Computed values

VFeP (P63/mmc, hexagonal) by r2SCAN → average DOS within approximately ±0.2 eV of the Fermi level 1.025 states/eV per atom
NiPdZn5 (P4/mmm) by MACE-MPA-0 (machine-learned potential) (remark: doubtful: it relaxed to a cell whose proportions differ from the given one's by over 8%) → C44 43.13 GPa, Poisson's ratio from the Hill-averaged bulk and shear moduli 0.390, longitudinal acoustic velocity (polycrystalline average) 3.914 km s⁻¹, aggregate shear-wave velocity VS 1.664 km s⁻¹, Debye characteristic temperature from elastic data 228.2 K
In2TlAl2Sb5 (Imm2, orthorhombic), at 1.5 GPa by r2SCAN → lowest Γ-point phonon frequency excluding acoustic modes (imaginary reported as negative) 22.98 1/cm
Y2InBiO7 (Ama2, orthorhombic) by PBEsol → low-frequency dielectric constant 20.7
Au2Ni4In2BC (I4/mmm, tetragonal) by PBEsol → average DOS within approximately ±0.2 eV of the Fermi level 0.402 states/eV per atom
La3ZnGa2 (P4/mmm, tetragonal) by LDA → E_f -0.46 eV per atom
BaIr2P2 (I4/mmm, tetragonal) by r2SCAN → average DOS within approximately ±0.2 eV of the Fermi level 0.484 states/eV per atom, unscreened plasma energy averaged over polarisation directions 4.311 eV, intraband plasma frequency ωp (E ∥ ab) 4.390 eV, c-axis Drude plasma frequency 4.149 eV, orientationally averaged ρλ figure of merit 15.11 10⁻¹⁶ Ω m², product of resistivity and electron mean free path in the ab plane 14.78 10⁻¹⁶ Ω m²
SrBO3 (P1, triclinic) by PBEsol → lowest Γ-point phonon frequency excluding acoustic modes (imaginary reported as negative) 68.90 1/cm, average high-frequency dielectric constant 2.869, static refractive index n(0) averaged over directions 1.694
AgGaPH (P3m1, trigonal) by r2SCAN → mean atomic volume 16.1 Å³ per atom
In2Al3As2Sb3 (R3m), -1.5% biaxial strain in the (0001) plane by r2SCAN → strain energy 5.180 meV/atom, avg. in-plane stress (+ = tension) -1.946 GPa
AlB2N3 (P3m1, trigonal), at 3 GPa by PET-OMAD-S (machine-learned potential) → mean atomic volume 7.3 Å³ per atom
orthorhombic magnesium silicon nitride by optB88-vdW → E_f -1.49 eV per atom
ordered In0.25Ga0.75N (Amm2, orthorhombic) by HSE06 → calculated band gap Eg 1.97 eV [observed: In0.25Ga0.75N (alloy, wurtzite, P63mc): band gap 2.71 eV (film, spectroscopic ellipsometry)]
Al6P5As (P-4m2) by rSCAN → effective mass of electrons 0.32 mₑ
hafnium monosulfide (HfS) (P63/mmc, hexagonal) by AM05+SOC → average DOS within approximately ±0.4 eV of the Fermi level 0.329 states/eV per atom
ordered Ga0.75Al0.25As0.5Sb0.5 (Pmm2, orthorhombic), +1.6% biaxial strain in the (100) plane, other dimensions held by TM → calculated smallest direct gap 0.199 eV